Calculations on AuIn (Fm3̄m) with PBEsol yield a V/N of 22.2 Å³/atom.
Calculations on HfSnS₄ (C2/m) with rev-vdW-DF2 yield a V/N of 22.8 Å³/atom.
Calculations on a 2D form of cobalt monoselenide with LDA yield a magnetic moment of 0.16 μB per atom.
With PBEsol, we obtain for double perovskite Ba₂CoWO₆ (+1.5% biaxial strain in the (001) plane, other dimensions held) a magnetic moment of 0.30 μB per atom. In experiments on unstrained Ba2CoWO6 (Fm-3m), the saturation moment per atom is 0.21 μB (in a saturating field, 1.6 K, pulsed-field magnetization).
With CHGNet 0.3.0 (machine-learned potential), we obtain for orthorhombic ZnGeN2 (Pna21) a V/N of 11.7 Å³/atom. When it is measured, the volume is 11.40 Å³/atom (diffraction).
With LDA, we obtain for ordered Mg₀.₅Zn₀.₅O (P3m1) a computed energy band gap of 1.48 eV. As measured, Mg0.5Zn0.5O (alloy) has a band gap of 4.5 eV (film, metastable solid solution).
With r²SCAN, we obtain for Fe₅B₂Sn (I4/mcm) a magnetic moment of 1.44 μB per atom.
With PW91, we obtain for L12 Pd3Fe (Pm-3m) (-1.2% biaxial strain in the (001) plane) a computed energy band gap of 0.00 eV. Experimentally, unstrained Pd3Fe (Pm-3m) has a band gap of 0 eV (a metal, no gap).
With PBE, we obtain for beta-YDS (C2/m) a computed energy band gap of 5.01 eV.
With LDA, we obtain for ordered Mg₀.₂₅Zn₀.₇₅O (Pm) a V/N of 11.6 Å³/atom.
Calculations on a 2D form of TiSSe (on the lattice of ReSSe) with PBE yield a D(E) averaged from about 0.2 eV below to about 0.2 eV above EF of 0.748 states/eV per atom.
Calculations on ZnSnO₂ (P4mm) with LDA yield a computed direct band gap of 1.769 eV.
Calculations on Mo₃Ru₃Al₅ (Cm) (+2.4% biaxial strain in the (001) plane) with LDA yield a D(E) averaged from about 0.4 eV below to about 0.4 eV above EF of 0.744 states/eV per atom, a strain energy of 10.93 meV/atom and an average in-plane stress (tensile positive) of 4.547 GPa.
Calculations on TlFeSi2O6 (C222) with PBE+U yield a ΔHf of -2.33 eV per atom.
Calculations on magnesium metagermanate (P4mm) with MACE-MPA-0+D3(BJ) (machine-learned potential) (remark: without LO-TO splitting) yield a maximum zone-center phonon frequency (no LO-TO splitting) of 729 1/cm. In experiments on MgGeO3 (R-3), the highest zone-centre phonon is 719 cm⁻¹ (powder, 293 K, Raman spectroscopy).
Calculations on Y₂CoMnO₆ (P6̄m2) with PBE yield a ΔHf of -2.43 eV per atom.
With r²SCAN, we obtain for Mg₂AgCd (Fm3̄m) a lowest zone-centre optic mode frequency (negative when imaginary) of 79.67 1/cm.
Calculations on 4H-carborundum (+1.5% biaxial strain in the (0001) plane) with PBE (remark: without LO-TO splitting) yield a maximum zone-center phonon frequency (no LO-TO splitting) of 881 1/cm. In the lab, unstrained SiC (3-layer polytype, F-43m) shows a highest zone-centre phonon of 795 cm⁻¹ (Raman).
Calculations on Sc₇V (P6̄m2) with PBEsol yield a D(E) averaged from about 0.2 eV below to about 0.2 eV above EF of 1.840 states/eV per atom, a DOS spin polarization near EF of 12.05 % and a maximum site-projected spin moment of 1.277 Bohr magnetons.
Calculations on ordered Zr₀.₂₅Hf₀.₇₅Si (Pmm2) with PET-OMat-S (machine-learned potential) (remark: without LO-TO splitting) yield a maximum zone-center phonon frequency (no LO-TO splitting) of 346 1/cm.
Calculations on La2FeAlO6 (R-3) (+1.6% biaxial strain in the (0001) plane) with PBEsol yield a unit-cell parameter a of 5.449 Å.
Calculations on Pb₄SSeTe₂ (C2/m) (+1.5% uniaxial strain along [100]) with WC yield a computed direct band gap of 0.357 eV.
Calculations on 3R-WS2 (R3m) (+3.6% shear strain between [1-100] and [0001]) with PBE+D3(BJ) (remark: without LO-TO splitting) yield a maximum zone-center phonon frequency (no LO-TO splitting) of 433 1/cm. In experiments on unstrained WS2 (P63/mmc), the highest zone-centre phonon is 438.3 cm⁻¹ (powder, 300 K, infrared reflectance).
Calculations on ThNiPb (P6̄2m) with r²SCAN yield a ΔHf of -0.39 eV per atom.